First-principles data

| Formula | Space group | System | Method | Remark | Result | experiment |
|---|---|---|---|---|---|---|
| α-GeSe | Pnma | - | rev-vdW-DF2 | - | calculated minimum vertical band gap 0.878 eV | smallest direct gap 1.21 eV (orthorhombic layered, 300 K, photoreflectance) |
| ordered Si₀.₅Ge₀.₅ | P-6m2 | +0.8% biaxial strain in the (10-10) plane | GFN1-xTB (tight binding) | - | atomic volume 23.3 Å^3/atom | - |
| InGaSe₂Te | P3m1 | - | PBEsol+D3(BJ) | - | calculated band gap E_g 0.00 eV | - |
| Li₃Ni₄SnO₈ | P-1 | - | PBE+U | - | maximum local spin moment 1.760 μ_B | - |
| GeZr2O6 | C2 | - | DFT-PBE | - | calculated minimum vertical band gap 4.605 eV | - |
| delafossite copper indium oxide | - | - | PBE+D4 | without LO-TO splitting | highest Γ-point phonon frequency 645 cm^-1 | highest zone-centre phonon 678 cm⁻¹ (3-layer polytype, powder, Raman) |
| ordered AlP₀.₅As₀.₅ | R3m | - | HSE06@PBE | - | calculated minimum vertical band gap 2.886 eV | - |
| hcp nickel | P6₃/mmc | - | DFT-PBEsol | - | atomic volume 10.4 Å^3/atom | Ni (Fm-3m): volume 10.94 Å³/atom (293 K, diffraction) |